Calculated properties

Calculations on VNbO5 [No. 129] (-1% strain applied along the [001] axis) with evGW@r²SCAN yield a calculated direct band gap of 4.010 eV.
Calculations on CoMg3O6 [No. 148] (at the lattice parameters of Mg3IrO6) with GGA-PBEsol (remark: doubtful: the cells may be in different spin or electronic states, so their differences needn't come from the stated change) yield an electronic DOS in a window of about ±0.4 eV centered on the Fermi energy of 0.649 states/eV per atom.
Calculations on CAl4Cl6O [No. 160] with SevenNet-l3i5+D3(BJ) (machine-learned potential) yield a mean atomic volume of 26 Å^3/atom.
With LDA, we obtain for carbon ditelluride [No. 205] a mean atomic volume of 31 Å^3/atom.
With LDA, we obtain for dhcp Al [P63/mmc] (+2.25% biaxial strain in the (0001) plane) an electronic DOS in a window of about ±0.2 eV centered on the Fermi energy of 0.392 states/eV per atom, an average Fermi velocity of 12.93 10⁵ m/s, a strain energy per atom of 7.398 meV per atom and an average in-plane stress (σxx + σyy)/2 (tensile > 0) of 2.854 GPa.
Calculations on AlGa2N3 [No. 21] with HSE06 yield a mean atomic volume of 11 Å^3/atom.
Calculations on L12 uranium trialuminide (+2.25% strain along the [001] axis, no transverse cell relaxation) with LDA (remark: not the ground state) yield an electronic DOS in a window of about ±0.2 eV centered on the Fermi energy of 1.607 states/eV per atom, a spin polarisation near the Fermi level of 40.76 % and a maximum spin magnetic moment on a single atom of 1.686 μ_B.
Experimentally, K (Im-3m) has a volume of 72.23 Å³/atom (78 K, diffraction). With GGA-PBEsol, we obtain for potassium [No. 229] (remark: doubtful) a mean atomic volume of 68 Å^3/atom.